Simulation summary

Q: What does DFT-r2SCAN give for Na3RuF7 in Cm (on the lattice of Ag3RuF7)?
A: The largest atomic spin magnetic moment is 1.636 μ_B.

Task: estimate the DFT-PBEsol result for Rh8Co in I4/mmm (at 4 GPa) (remark: doubtful).
Answer: largest atomic spin magnetic moment 1.430 μ_B

Q: What does LDA+U give for tetragonal Sr$_{2}$NiWO$_{6}$ (+2% [001] uniaxial strain)?
A: The largest atomic spin magnetic moment is 1.782 μ_B.
Experimentally, unstrained Sr2NiWO6 (tetragonal B-site ordered double perovskite, I4/m) has an ordered moment of 1.9 μB (for Ni, 1.5 K, neutron powder diffraction).

Q: What does LAK give for Mg$_{2}$VO$_{3}$ in No. 71?
A: The largest atomic spin magnetic moment is 2.539 μ_B.